Computed values

| crystal | symmetry | system | theory | remark | result | experimental value |
|---|---|---|---|---|---|---|
| zirconium aluminum nitride (Zr₄AlN₂) | Cmcm, No. 63 | oxygen interstitial (Oᵢ) | r²SCAN | - | binding energy of one added O atom 4.06 eV; volume that one added O atom takes up 1.4 Å³; change of the cell's net moment with one O atom added 0.00 μB | - |
| Y-Ga compound YGa | Cmcm, No. 63 | - | PBEsol | - | magnetic moment 0.0 μB/atom | - |
| Fe-Pd compound Fe₃Pd₈ | C2/m, No. 12 | (20-5) face | r²SCAN | - | surface energy 1.8 J/m2 | - |
| Y5Mg24 | I-43m | - | r²SCAN | the magnetic order is undecided | largest atomic moment 0.13 μB; magnetisation 0.01 T; size of the spin polarisation at Fermi level 11 % | - |
| Co4GaGe3 | R3 | - | r²SCAN | - | root-mean-square Fermi velocity 4.24 10⁵ m/s; plasma frequency along a 2.68 eV; plasma frequency along b 2.68 eV; plasma frequency along c 2.81 eV | - |
| PrIr2Zn4 | I4/mmm | neutral Pr vacancy | r²SCAN | 4f moments left out | change of the net moment by a vacancy 0.00 μB | - |
| B11 ZrAg | P4/nmm | - | r²SCAN | - | bulk modulus 115 GPa | - |
| D019 Ti3In | P63/mmc | - | r2SCAN+rVV10 | - | bulk modulus 119 GPa | - |
| Zn₂GeO₄ | R-3, No. 148 | - | r2SCAN, with faces that a learned potential relaxed and DFT didn't | - | formation energy of a 5 nm particle, from slabs that a learned potential relaxed and DFT didn't -1.617 eV per atom | - |
| Zn15NiW8O32 | P1 | - | r2SCAN+U | - | formation energy -1.7 eV/atom | - |
| mercury cadmium nickel oxide (Hg₈Cd₇NiO₁₆) | C2/m, No. 12 | (130) face | r²SCAN | - | surface energy 0.5 J/m2 | - |
| copper manganese telluride (Cu₂MnTe₂) | P-3m1, No. 164 | - | r²SCAN | - | largest atomic moment 4.44 μB; magnetisation 0.00 T; lead of parallel spins over the best other order -17 meV per magnetic atom | - |
| Sr₂Cr₂F₁₀·H₂O | Cmce, No. 64 | - | r2SCAN+U | - | volume 12 Å³/atom | volume 12.13 Å³/atom (295 K, diffraction) |
| chalcopyrite-type ZnSiP₂ | - | (102) face | r2SCAN+rVV10 | - | surface energy 1.2 J/m2 | - |
| Cs₁₆ClF₁₅ | Fm-3m, No. 225 | - | HSE06 | - | theoretical band gap 7.7 eV | - |
| LaAsS₄ | P2₁/m, No. 11 | - | G0W0 with spin-orbit coupling | - | theoretical band gap 2.8 eV | - |
| KSH | P2₁/m, No. 11 | (001) face | r2SCAN+rVV10 | - | surface energy 0.2 J/m2 | - |
| magnesium tin oxide (Mg₂Sn₃O₈) | P6₃mc, No. 186 | - | G₀W₀@r2SCAN (with r2SCAN's spin-orbit coupling added) | - | theoretical least direct gap by G0W0 with spin-orbit coupling 4.70 eV; theoretical excess of the least direct gap over the band gap by G0W0 with spin-orbit coupling 0.00 eV | - |
| calcium vanadium oxide (CaVO₂) | R-3m, No. 166 | - | r2SCAN+U | - | theoretical band gap 2.5 eV | - |
| potassium copper telluride (KCuTe) | P6₃/mmc, No. 194 | - | r2SCAN+rVV10 | - | density 4.56 g/cm³; energy above competing phases 2 meV/atom; cohesive energy 3.21 eV/atom | - |
| scandium rhodium oxide (Sc₃RhO₆) | R-3, No. 148 | - | HSE06 | - | volume 12 Å³/atom | - |
| Na₃GeTe₃ | P2₁/c, No. 14 | (11-1) face | r2SCAN+rVV10 | - | surface energy 0.3 J/m2 | - |
| NaLa8Ag7O16 | P-1 | - | r2SCANh | - | volume 19 Å³/atom | - |
| vanadium nickel germanide (VNi₄Ge) | C2/m, No. 12 | - | r²SCAN | - | shear modulus 75 GPa; Young's modulus 202 GPa | - |
| lead rhodium titanium oxide (Pb₁₆RhTi₁₅O₄₈) | I4mm, No. 107 | - | r²SCAN | - | density 7.84 g/cm³; energy above competing phases 15 meV/atom; cohesive energy 5.65 eV/atom | - |
| Mg-Mn-Ni compound Mg₃MnNi₈ | R3m, No. 160 | (11-20) face | r²SCAN | - | surface energy 1.9 J/m2 | - |
| Bi₂SbTe | R-3m, No. 166 | - | r²SCAN | - | shear modulus 12 GPa; Young's modulus 33 GPa | - |
| Cu-Al compound Cu₄Al | P2₁3, No. 198 | (221) face | r²SCAN | - | surface energy 1.7 J/m2 | - |
| cesium praseodymium fluoride (Cs₂PrF₅) | Pnma, No. 62 | - | HSE06 | 4f levels left out | theoretical band gap 8.7 eV | - |
| magnesium zinc arsenide (MgZn₂As₂) | P-3m1, No. 164 | - | G₀W₀@r2SCAN (with r2SCAN's spin-orbit coupling added) | - | theoretical least direct gap by G0W0 with spin-orbit coupling 1.67 eV; theoretical excess of the least direct gap over the band gap by G0W0 with spin-orbit coupling 0.88 eV | - |
| Ca-Ni-Zn-Al compound CaNi₃ZnAl | P2/m, No. 10 | - | r²SCAN | - | theoretical band gap 0.0 eV | - |
| Ta-Rh compound TaRh₂ | Pnma, No. 62 | - | r²SCAN | - | volume 15 Å³/atom | - |